Experimentally, SiSe2 (Ibam) has a volume of 28.25 Å³/atom (diffraction). According to r2SCAN meta-GGA, SiSe2 (space group P6222) has a volume of 32 Å³ per atom.
According to PET-OMat-S (machine-learned potential), PtZnSn8 (space group C222) has a K0 of 46 GPa.
At the MACE-MPA-0 (machine-learned potential) level, Pb2NiWO6 (space group I4/m) shows a softest optical mode frequency at q = 0 (negative if unstable) of -56.57 cm-1.
At the PBE+U level, Pb2CaMoO6 (space group Fm-3m) shows a calculated band gap of 1.9 eV.
Experimentally, unstrained Se (P3221) has a smallest direct gap of 1.95 eV (at an unstated temperature). According to PBE+D3(BJ), trigonal Se (biaxial ε∥ = +1%, (0001) plane) (remark: doubtful: it relaxed to a cell whose proportions differ from the given one's by over 8%) has a calculated Eg^dir of 0.610 eV.
According to DFT-LDA, AgBiPBr (space group Pm) (at 1.5 GPa) has a volume of 23 Å³ per atom.
According to DFT (PBEsol), SrTi2GeO6 (space group P4/mmm) (pressure: 6 GPa) (remark: doubtful) has an average electron effective mass of 0.56 m0.
According to DFT (PBE), RbLiMgF4 (space group P4/mmm) (pressure: 8 GPa) has a directionally averaged hole effective mass (harmonic mean) of 2.342 m0.
At the DFT (PBEsol) level, CuTaSe3 (space group Amm2) shows a D(E) averaged from about 0.2 eV below to about 0.2 eV above EF of 0.491 states/eV per atom.
According to DFT-LDA, PdNiZn2 (space group P4/mmm) (uniaxial [110] strain of +1.6%) has a D(E) averaged from about 0.2 eV below to about 0.2 eV above EF of 0.388 states/eV per atom and a mean Fermi speed of 6.170 10⁵ m/s.
According to DFT (PBEsol), SiGe (space group P21/m) (-2% biaxial strain in the (001) plane) has a maximum distance from Si to its first-shell neighbors of 2.393 Å and an ε⊥ (normal to the (001) plane) of 1.082 %.
According to DFT (PBE), PbCdSe2 (space group Pmn21) has a directionally averaged hole effective mass (harmonic mean) of 0.535 m0.
According to DFT (PBE), K3Cd2Cl7 (space group I4/mmm) (biaxial ε∥ = -2.25%, (100) plane) (remark: doubtful) has a directionally averaged hole effective mass (harmonic mean) of 1.732 m0.
Measurements on Ni (Fm-3m) find a Debye temperature of 375 K (fcc, mean value). At the DFT (PBE) level, Ni shows an elastic-constant Debye temperature TD of 495.0 K.
According to HSE06 hybrid DFT, In2GaScN4 (space group Pm) has a calculated Eg^dir of 2.034 eV.
At the DFT (PBE) level, LaZn2Pt3 (space group Cmmm) (uniaxial [010] strain of +1.6%) (remark: doubtful: the k-mesh, or the interpolation on it, may be too coarse) shows a D(E) averaged from about 0.2 eV below to about 0.2 eV above EF of 0.523 states/eV per atom.
At the SevenNet-0 (machine-learned potential) level, B20 RuSi shows a volume of 13 Å³ per atom.
At the PBE+D3(BJ) level, TaPtAs2Br2 (space group Pm) (+1% uniaxial deformation along [010], cell otherwise fixed) shows a D(E) averaged from about 0.2 eV below to about 0.2 eV above EF of 0.384 states/eV per atom.
According to DFT (PBEsol), ordered PdSi0.5Ge0.5 (space group Pmc21) has a formation energy from the elements of -0.6 eV atom⁻¹.
When Ti (Im-3m) is measured, a = 3.32 Å (bcc) and the density is 4.32 g/cm³ (β, high-temperature phase, measurement temperature unclear). At the DFT (PBE) level, Ti (space group Im-3m) shows a unit cell dimension a of 3.255 Å, a calculated density of 4.610 g/cm3, a mean nearest-neighbour (NN) spacing of 2.819 Å and a shortest distance between titanium and a neighbouring atom of 2.819 Å.
According to DFT-LDA, Cu3AgBr4 (space group P-43m) has an average electron effective mass of 0.15 m0.
According to DFT (PBE), YSeH (space group P-6m2) (biaxial ε∥ = +1.5%, (0001) plane) has a calculated Eg^dir of 1.859 eV.
According to DFT (PBE), GaN (biaxial ε∥ = +3%, (11-20) plane) has an ε⊥ (normal to the (11-20) plane) of -1.555 %.
At the DFT (PBE) level, SnGe2STe2 (space group Cm) (uniaxial [010] strain of +1%) shows a maximum distance from Sn to its first-shell neighbors of 3.365 Å and a mean strain normal to the load axis of -0.325 %.